Calculated properties

| Compound | Space group | Case | Theory | Remark | Result | experiment |
|---|---|---|---|---|---|---|
| Ge3Bi2Te6 | R3m, #160 | - | DFT-LDA | - | theoretical band gap 0.00 eV | Ge3Bi2Te6 (R-3m): band gap 0.24 eV (0 K, intrinsic conductivity against temperature) |
| zirconium orthosilicate | C2, #5 | - | rigid-ion Morse (force field) | - | volume 24.4 A^3/atom | ZrSiO4 (I41/amd): volume 10.99 Å³/atom (diffraction) |
| L11 PtCu | R-3m, #166 | biaxially strained by +2% in the (0001) plane, cell otherwise fixed | DFT (PBE) | doubtful | E_strain 15.09 meV per atom | - |
| SbGe2BiSe5 | P3m1 | - | r2SCAN meta-GGA | - | DOS near E_F (about ±0.2 eV) 0.095 states/eV per atom | - |
| In6GaAs7 | R3m, #160 | - | PET-MAD-S 1.6+D3(BJ) (machine-learned potential) | - | ΔH_f -0.36 eV atom⁻¹ | - |
| Ta2NbMoC4 | C2/m, #12 | (100) plane strained biaxially by -0.75% | DFT (PBEsol) | - | volume 10.7 A^3/atom | - |
| CsGaS2-mC16 | - | (001) plane strained biaxially by +1.2% | DFT (PBE) | - | theoretical band gap 2.97 eV | - |
| CuAgCr2Ti2S8 | Imm2 | - | DFT-LDA | - | theoretical band gap 0.00 eV | - |
| K3S2O | P3, #143 | (0001) plane strained biaxially by +1.6% | DFT (PBE) | - | volume 27.8 A^3/atom | - |
| Ge3N4 | P31c | - | PET-OMAD-S (machine-learned potential) | - | ΔH_f -0.20 eV atom⁻¹ | Ge3N4 (phase not stated): formation enthalpy -68.2 kJ/mol (298 K) |
| Ga2PAs | Cm, #8 | (001) plane strained biaxially by +3% | DFT (PBE) | - | longest As–X distance (X = first-shell neighbor) 2.529 Å; strain perpendicular to the (001) plane -1.924 % | - |
| Sc2TaNbO8 | P2, #3 | - | MACE-MPA-0 (machine-learned potential) | - | volume 12.0 A^3/atom | - |
| 3C-silicon carbide | - | - | DFT (PBEsol) | - | theoretical density 3.220 g/cc; ⟨d_NN⟩ 1.887 Å; lattice parameter a 4.357 Å; minimum nearest-neighbour distance for Si 1.887 Å | density 3.211 g/cm³ (3C), a = 4.36 Å (β (cubic)) |
| Zn6Sb3As | R-3m, #166 | - | PET-MAD-S 1.6 (machine-learned potential) | - | ΔH_f 0.05 eV atom⁻¹ | - |
| Mg2CdZnTe4 | Cm, #8 | - | MACE-MPA-0 (machine-learned potential) | without LO-TO splitting | highest Γ-point phonon frequency 247 1/cm | - |
| GaTe | - | sheet, +3% uniaxial strain in its plane, at right angles to a shortest lattice vector | DFT (PBE) | doubtful | average electron effective mass 0.29 m_0 | - |
| BST50 | I4mm, #107 | (001) plane strained biaxially by +1.2% | GLLB-SC | doubtful | orientationally averaged effective hole mass (harmonic average) 1.497 m_0 | - |
| Ca2VPtO6 | C2/m, #12 | - | DFT (PBEsol) | - | theoretical band gap 0.00 eV | - |
| Nd2AlGaO6 | R-3, #148 | under 15 GPa | PBE0 | - | maximum local spin moment 2.833 μ_B | - |
| MoRu | P-6m2, #187 | - | DFT (PBEsol) | - | minimum optical phonon frequency ω_min at the Γ point (imaginary modes negative) 140.3 1/cm | - |
| PtCuGa2 | P4/mmm, #123 | - | DFT (PBEsol) | - | minimum optical phonon frequency ω_min at the Γ point (imaginary modes negative) 72.27 1/cm | - |
| Al2Co | I4/mmm, #139 | - | DFT (PBEsol) | - | DOS near E_F (about ±0.2 eV) 0.495 states/eV per atom; ⟨v_F⟩ 3.185 10⁵ m/s | - |
| NbWCo4 | F-43m | - | WC | - | theoretical band gap 0.00 eV | - |
| tungsten semicarbide | Pbcn, #60 | - | PW91 | - | volume 12.7 A^3/atom | - |
| Y2Ga2AlInN6 | P1, #1 | P1 configuration, 43% heteroatomic pairs | PET-MAD-S 1.6+D3(BJ) (machine-learned potential) | - | volume 13.6 A^3/atom | - |
| InGa2As3 | Imm2 | - | MACE-MPA-0 (machine-learned potential) | - | ΔH_f -0.30 eV atom⁻¹ | - |
| Zn2STe | R3m, #160 | - | HSE06@PBE | - | theoretical band gap 1.04 eV | ZnS0.5Te0.5 (alloy): band gap 2.36 eV |
| Cs2CuGaCl6 | Fm-3m, #225 | - | DFT (PBEsol) | - | ΔH_f -1.40 eV atom⁻¹ | - |
| Zr2NbN3 | I4/mmm, #139 | under uniaxial strain of +1% in the [001] direction | SevenNet-0 (machine-learned potential) | - | E_strain 1.410 meV per atom; applied uniaxial stress (σ > 0 for tension) 3.748 GPa | - |
| Hf2CoPt3Si4 | P-4m2, #115 | (001) plane strained biaxially by +4.5% | DFT (PBE) | - | strain perpendicular to the (001) plane -4.838 % | - |
| BaPbSO6 | F-43m | - | DFT (PBE) | - | bulk modulus B 84 GPa | - |
| ZnSnCl6 | - | isolated sheet | HSE06@PBE | - | theoretical lowest direct band-gap energy E_dir 4.573 eV | - |